* cubic In2RhLi in Fm-3m, cubic: vdW-DF-cx N(E) within ~0.2 eV of EF 0.378 states/eV per atom, mean Fermi speed 8.880 10⁵ m/s
* antifluorite Na2Se: DFT-PBEsol (remark: doubtful) mh* (harmonic average over directions) 0.731 m0
* tetragonal CuPt in I41/amd, tetragonal: DFT-PBEsol (remark: doubtful) Drude plasma energy ħω_p along the c axis 4.610 eV
* wurtzite ZnS in P63mc, hexagonal: PBE0@PBE theoretical E_gap 4.22 eV; vs experiment: band gap = 3.91 eV (2H, 2 K, gap at Gamma)
* rock-salt BaSe in Fm-3m, -1% uniaxial strain along [110]: vdW-DF-C09 theoretical E_gap 2.19 eV; vs experiment: unstrained BaSe (Fm-3m): band gap = 3.7 eV
* B3 ZnO: DFT-PBEsol incompressibility 145 GPa; vs experiment: ZnO (wurtzite, P63mc): bulk modulus = 143 GPa
* diamond cubic Si in Fd-3m: DFT-PBEsol average volume per atom 20.1 Å³/atom; vs experiment: volume = 20.02 Å³/atom (300 K, diffraction)
* half-Heusler ScNiSb in F-43m, -2.4% uniaxial strain along [001]: DFT (LDA) theoretical min. direct gap 1.327 eV
* α-quartz SiO2 in P3121, +2.4% biaxial strain in the (0001) plane: DFT-PBEsol lowest q = 0 optical phonon frequency ν_opt (minus sign if imaginary) 104.6 1/cm, average κL at 300 K 3.304 W/m·K, phonon thermal conductivity κph in the plane normal to c at 300 K 2.921 W/m·K, c-axis κ_lat at 300 K 4.069 W/m·K, orientation-averaged phonon thermal conductivity at 300 K for isotopically pure material 3.310 W/m·K; vs experiment: unstrained SiO2 (P3221): thermal conductivity = 6.21 W/(m K) (in the basal plane, 300 K, TPRC recommended value from measurements); unstrained SiO2 (low quartz, P3121): thermal conductivity = 10.4 W/(m K) (single crystal, along c, 298 K); unstrained SiO2 (quartz, P3121): thermal conductivity = 7.6 W/(m K) (293 K)
* monoclinic OsZnO4 in P2/c, monoclinic: DFT-PBEsol θD from the mean sound velocity 410.9 K
* c-BN, -3% biaxial strain parallel to (110), zero out-of-plane strain: GW (G0W0 from PBE) theoretical min. direct gap 10.95 eV; vs experiment: BN (hexagonal (h-BN), P63/mmc): smallest direct gap = 6.45 eV (film, doped, 300 K, photocurrent excitation spectroscopy)
* ScC2 in P6/mmm: DFT-PBE N(E) within ~0.2 eV of EF 0.353 states/eV per atom, mean Fermi speed 6.304 10⁵ m/s